PBEsol+SOC gives Ag (Fm-3m) (+0.75% biaxial strain in the (001) plane) a mean Fermi velocity ⟨v$_{F}$⟩ of 14.11 10⁵ m/s.

PBE0 predicts that tetragonal ScAlN$_{2}$ (#115) (-2.4% biaxial strain in the (001) plane, other dimensions held) has a calculated bandgap energy of 4.12 eV.

HSE06 predicts that B1 CaSe has a calculated bandgap energy of 2.94 eV. Measurements on it find a band gap of 3.85 eV (NaCl type, single crystal, 2 K, indirect, X conduction band to Γ valence band).

SevenNet-0+D3(BJ) (machine-learned potential) predicts that tetragonal GaAl$_{3}$N$_{4}$ (#121) (-4.5% biaxial strain in the (100) plane) has a total energy per atom referenced to zero strain of 35.73 meV atom⁻¹ and an average in-plane stress (σ$_{xx}$ + σ$_{yy}$)/2 (tensile > 0) of -12.76 GPa.

PBEsol gives tetragonal GaInN$_{2}$ (#115) a bulk modulus K of 158 GPa.

PBEsol predicts that TiP-type ZrAs (P63/mmc) (+3.6% biaxial strain in the (0001) plane) has a volume per atom of 20.6 Å³/atom. Experimentally, unstrained ZrAs (P63/mmc) has a volume of 20.16 Å³/atom (diffraction).

PBEsol predicts that rock salt SrSe (#225) has a ν (Hill average) of 0.235, a polycrystalline P-wave velocity of 4.263 km/s, an isotropic aggregate V$_{S}$ of 2.508 km/s and a Debye temperature from elastic constants of 267.2 K.

PET-OMAD-S (machine-learned potential) predicts that cubic Be$_{4}$TeS$_{3}$ (#215) has an isotropic aggregate V$_{S}$ of 3.953 km/s and a Debye temperature from elastic constants of 517.2 K.

PBEsol gives hexagonal ScSe (#194) a calculated bandgap energy of 0.00 eV.

PBEsol gives tetragonal TaMo$_{5}$Pt$_{2}$ (#115) a bulk modulus K of 277 GPa.

PBEsol predicts that wurtzite BP has a bulk modulus K of 170 GPa. In experiments on BP (F-43m), the bulk modulus is 169 GPa.

rigid-ion Morse (force field) gives zircon (ZrSiO$_{4}$) (at 5 GPa) a volume per atom of 10.7 Å³/atom. Experiment gives ZrSiO4 (I41/amd) at ambient pressure a volume of 10.95 Å³/atom (diffraction).

LDA gives hexagonal InN (at 6 GPa) a volume per atom of 14.4 Å³/atom. In experiments on InN (P63mc) at ambient pressure, the volume is 15.39 Å³/atom (diffraction).

PET-MAD-S 1.6 (machine-learned potential) predicts that trigonal Al$_{2}$PSb (#156) (at 0.5 GPa) has a direction-averaged lattice contribution to the thermal conductivity at 300 K of 31.41 W/(m·K), a 300 K lattice thermal conductivity (LTC) transverse to the c axis of 34.73 W/(m·K), a κ$_{ph}$ ∥ c at 300 K of 24.77 W/(m·K) and an average lattice thermal conductivity of the isotopically pure crystal at 300 K of 31.97 W/(m·K).

PBE gives antifluorite Na$_{2}$Te (-0.8% uniaxial strain along [110]) a total energy per atom referenced to zero strain of 0.207 meV atom⁻¹ and a uniaxial tensile stress (negative in compression) of -0.246 GPa.

PBEsol gives tetragonal BaCu$_{2}$S$_{2}$ (#139) (-3% biaxial strain in the (001) plane) (remark: doubtful) an average in-plane stress (σ$_{xx}$ + σ$_{yy}$)/2 (tensile > 0) of -4.721 GPa.